First-principles data

1. MgAl2C2 in P63mc: r2SCAN shallow-donor binding energy in the hydrogenic effective-mass approximation 23.5 meV, donor Bohr radius 21.3 Å, effective static dielectric constant seen by a point charge 14.4
2. W3Ni4Pt2 in C2/m, monoclinic, neutral Ni vacancy (V(Ni)), Ni-rich: r2SCAN defect formation energy 2.00 eV
3. RbSr3N8 in P4/nmm, tetragonal: r²SCAN+rVV10 ΔHf -0.57 eV atom⁻¹
4. UV30C30H in R-3: r2SCAN bulk modulus K 292 GPa
5. Al2Te3 (aluminum telluride) in P-3m1, trigonal, (0001) slab: r²SCAN+rVV10 γ_surf 0.11 J/m^2
6. Ta4GeC3 in P6_3/mmc, hexagonal: PBEsol ΔHf -0.62 eV atom⁻¹
7. V2GaC in P6_3/mmc, hexagonal, (10-10) slab: r2SCAN work function Φ 4.31 eV
8. HfTi6S14 in R-3, rhombohedral: HSE06+D3 calculated density 3.58 g/cm³, energy relative to the most stable decomposition products 53 meV atom⁻¹
9. NaLi2Ge3SeS5 in P-1, triclinic: HSE06 calculated min. direct gap 2.90 eV, calculated density 2.91 g/cm³
10. SnOF2 in Pnma, orthorhombic, (100) slab: r²SCAN+rVV10 γ_surf 0.13 J/m^2
11. CoRu3 in P63/mmc: r2SCAN shear modulus of elasticity 158 GPa, Young's modulus 401 GPa
12. LaTiO2N (lanthanum titanium oxynitride) in P2_12_12_1, orthorhombic, substitutional F on the O site (F(O)): a hydrogen-like model (on r²SCAN's band mass) (remark: a hydrogen-like estimate) EC − ED of the dopant 0.00 eV, distance of the deepest charge transition level from the closer band edge 0.00 eV
13. Sc6Sn2B in Fm-3m, cubic: r2SCAN maximum atomic magnetic moment μ_max 0.18 μB, spontaneous magnetization 0.14 T, magnitude of the spin polarisation of the Fermi-level density of states 39 %, energy by which FM order is favored over the best competing order 12 meV per magnetic atom
14. Na4RuIr3Ge4 in P-42m: r2SCAN magnetic moment 0.00 μB per atom
15. YGeCl in P4/nmm, tetragonal: r²SCAN+rVV10 ΔHf -1.59 eV atom⁻¹
16. Na6Mg3Ge4Se12 in P2, monoclinic: derived from HSE06, and from the study of doping limits (r²SCAN, against HSE06's band edges) energy span from the hole-doping limit to the electron-doping limit 0.39 eV
17. TlCd2O2(BO3) in C2/m, monoclinic: r2SCAN calculated density 7.47 g/cm³, energy relative to the most stable decomposition products 16 meV atom⁻¹, atomization energy per atom 4.25 eV atom⁻¹
18. LiAlSn2S4 in P2_1, monoclinic: HSE06+D3 ΔHf -0.92 eV atom⁻¹
19. YCo4Ga in Cccm, orthorhombic: r2SCAN calculated density 7.52 g/cm³, atomization energy per atom 4.52 eV atom⁻¹, D(EF) 0.797 per eV per atom
20. Co12PdCu2 in C2/m, monoclinic, (001) slab, slab: large: r2SCAN Ead of H using r²SCAN -0.24 eV, Ead of S using r²SCAN -1.08 eV, r2SCAN adsorption energy of H relative to that of S 0.85 eV
21. H4Si2C2OF2 in Imm2, orthorhombic: r²SCAN+rVV10 shear modulus of elasticity 16 GPa, Young's modulus 39 GPa
22. ordered AgIn0.5Al0.5O2 in P-3m1, trigonal, (10-10) slab: r2SCAN IP 5.51 eV
23. TmCu3I6 in P-31m: r²SCANh (remark: 4f levels left out) calculated min. direct gap 2.71 eV, calculated fundamental gap including spin–orbit effects 2.21 eV
24. Y2AuAl in Fm-3m, (111) surface: r2SCAN work function Φ 3.14 eV
25. LiAuO2 in P4_2/mmc, tetragonal, (001) slab: r2SCAN (remark: may be polar) γ_surf 2.21 J/m^2
26. BaMg2Si2 in I4/mmm, (103) surface: r2SCAN work function Φ 3.27 eV
27. Fe2Sn in R-3m, rhombohedral: r2SCAN cell volume per atom 15.5 Å3/atom [experiment: Fe2Sn (P63/mmc): volume = 13.45 Å³/atom (diffraction)]
28. MnGa3Nb11WO36 in P1, triclinic: r2SCAN bulk modulus K 78 GPa
29. CsCuHfSe3 in Cmcm, orthorhombic: r²SCAN+rVV10 weighted surface energy γ̄ (Wulff shape) 0.50 J/m^2, relative area of the most exposed facet family in the Wulff construction 27 %, particle flatness (Wulff model) 1.19, elongation of the equilibrium crystal shape 1.05, sphericity Ψ of the equilibrium particle shape 0.92, nanoparticle formation energy (size 5 nm) -1.211 eV atom⁻¹
30. Cu2RuBr5 in Cm, monoclinic, (20-1) slab, slab: large: r2SCAN Ead of H using r²SCAN 0.32 eV, ΔE_CO* (r2SCAN) -0.77 eV, r²SCAN adsorption energy difference ΔE_H − ΔE_CO 1.08 eV
31. SrAl2O4 in P21/m: PBE0 calculated min. direct gap 7.20 eV, calculated density 4.41 g/cm³, energy relative to the most stable decomposition products 61 meV atom⁻¹ [experiment: SrAl2O4 (P21): band gap = 6.5 eV]
32. gamma-calcium sulfate in P6_222, hexagonal: r²SCAN+rVV10 bulk modulus K 69 GPa [experiment: CaSO4 (anhydrite, Cmcm): bulk modulus = 56.1 GPa (adiabatic)]